First-principles data

SevenNet-l3i5+D3(BJ) (machine-learned potential) run on In3AlP2Sb2 (R3m), -0.5% uniaxial strain along [11-20] finished: volume = 28.4 Å³/atom
GGA-PBEsol run on Cs2NaInF6 (Fm-3m) finished: Poisson's ratio (Hill average) = 0.272, longitudinal speed of sound in a polycrystal = 3.638 km/s, transverse speed of sound in a polycrystal = 2.037 km/s, elastic Debye temperature = 260.3 K
SevenNet-0+D3(BJ) (machine-learned potential) run on CsLiMn3O6 (C2) finished: volume = 13.6 Å³/atom
r²SCAN run on TlAsF6 (R-3) (remark: doubtful) finished: mean electron mass = 0.88 m_e
PET-OMat-S (machine-learned potential) run on Ta2W2Mo3 (C2/m), -0.8% biaxial strain in the (001) plane finished: volume = 16.4 Å³/atom
MACE-MPA-0 (machine-learned potential) run on TaNb3P4 (Pmm2) finished: shear modulus (Hill average) = 115.6 GPa, Young's modulus (Hill average) = 292.1 GPa, Poisson's ratio (Hill average) = 0.263, longitudinal speed of sound in a polycrystal = 6.790 km/s, transverse speed of sound in a polycrystal = 3.848 km/s, elastic Debye temperature = 510.8 K
LDA run on SnGeO2 (Cm) finished: hole mass (harmonic mean over directions) = 1.047 m_e
PET-OMat-S (machine-learned potential) run on Fe3Ni3Se4 (Cm) finished: shear modulus (Hill average) = 24.33 GPa, Young's modulus (Hill average) = 66.37 GPa
PBE+D3(BJ) run on GaS (P63mc), on the lattice of GaSe (remark: doubtful) finished: mean electronic relative permittivity = 6.131; vs experimental value: unstrained GaS (hexagonal, P63/mmc): electronic permittivity = 5.3 (along c)
TPSS run on BiSbTe3 (Immm) finished: calculated band gap = 0.00 eV
GGA-PBE run on ErCrB4 (Pbam) finished: energy of formation = -0.69 eV/atom
GGA-PBEsol run on Sc2In2GaN5 (R3m) finished: calculated band gap = 1.73 eV
r²SCAN run on BiCoO3 (R3c), +2% biaxial strain in the (0001) plane finished: calculated smallest direct gap = 0.900 eV
LDA run on Ga3AlAs4 (Cm), -1.5% biaxial strain in the (010) plane finished: calculated band gap = 0.61 eV; vs experimental value: Ga0.75Al0.25As (alloy, F-43m): band gap = 1.81 eV (film, 300 K, direct, reflectivity)
GGA-PBEsol run on Sc4AlN5 (Immm) (remark: doubtful: the gap is so narrow that the bands may be crossed or inverted) finished: calculated smallest direct gap = 0.722 eV
GGA-PBEsol run on Au2CuSn3 (P-3m1), -1% uniaxial strain along [1-100] finished: density of states within about 0.4 eV of the Fermi level = 0.343 states/eV per atom, energy relative to the unstrained cell = 0.549 meV/atom, uniaxial stress, positive in tension = -0.730 GPa
LDA run on KBe2BO3F2 (R32) finished: calculated smallest direct gap = 6.466 eV; vs experimental value: optical gap = 9.7 eV (7 K, lowest)
r²SCAN run on rutile TiO2, -0.5% biaxial strain in the (001) plane finished: energy relative to the unstrained cell = 0.626 meV/atom, mean in-plane stress, positive in tension = -1.956 GPa
GGA-PBEsol run on TiSiC2 (P3m1) (remark: without LO-TO splitting) finished: top optical phonon = 804 cm-1
GGA-PBEsol run on quartz (SiO2) (P3121) finished: transverse speed of sound in a polycrystal = 3.561 km/s, elastic Debye temperature = 507.6 K; vs experimental value: transverse speed of sound = 4.09 km/s (295 K, Voigt-Reuss-Hill average of measured elastic constants), Debye temperature = 572 K (alpha-quartz, single crystal, 298 K, from elastic constants)
GGA-PBEsol run on 2H-AlCuO2 (P63/mmc) (remark: without LO-TO splitting) finished: top optical phonon = 835 cm-1; vs experimental value: AlCuO2 (delafossite 3R, R-3m): highest zone-centre phonon = 773 cm⁻¹ (powder, 300 K, Raman spectroscopy)
rVV10 run on Re4S3Te5 (P3m1) finished: density of states within about 0.4 eV of the Fermi level = 0.837 states/eV per atom, shear modulus (Hill average) = 17.38 GPa, Young's modulus (Hill average) = 45.45 GPa, elastic constant C11 = 77.03 GPa, elastic constant C12 = 12.62 GPa, elastic constant C13 = 29.85 GPa
GGA-PBEsol run on PbHfO3 (P4mm), +0.8% uniaxial strain along [001] finished: mean transverse strain = -0.226 %
GGA-PBEsol run on La2FeAlO6 (R-3), +1.5% biaxial strain in the (0001) plane (remark: doubtful) finished: largest spin moment on one atom = 2.501 μB, energy relative to the unstrained cell = 33.16 meV/atom
r²SCAN run on MgVPI (P4/mmm) finished: net moment = 0.00 μB/atom
RPBE run on rock-salt NaF finished: volume = 14.2 Å³/atom; vs experimental value: volume = 12.49 Å³/atom (341 K, diffraction)
PET-MAD-S 1.6 (machine-learned potential) run on Mo2S3Te (Imm2) (remark: doubtful: it includes the strain energy of another functional's geometry) finished: energy of formation = -0.79 eV/atom
GGA-PBEsol run on SnSi4C5 (Imm2) finished: energy of formation = -0.01 eV/atom
rev-vdW-DF2 run on ZrSnS4, isolated sheet, +2.4% uniaxial strain in its plane, at right angles to a shortest lattice vector finished: electron affinity = 6.60 eV
LDA run on Al4P3As (Pmm2) finished: calculated band gap = 1.19 eV
SevenNet-l3i5 (machine-learned potential) run on AuNi2Sn (Fm-3m) finished: elastic constant C11 = 138.5 GPa, elastic constant C12 = 151.4 GPa, elastic constant C44 = 37.87 GPa
SevenNet-l3i5 (machine-learned potential) run on Tl3NSe3 (R3m) finished: lowest optical phonon at the zone centre (negative if imaginary) = -354.7 cm⁻¹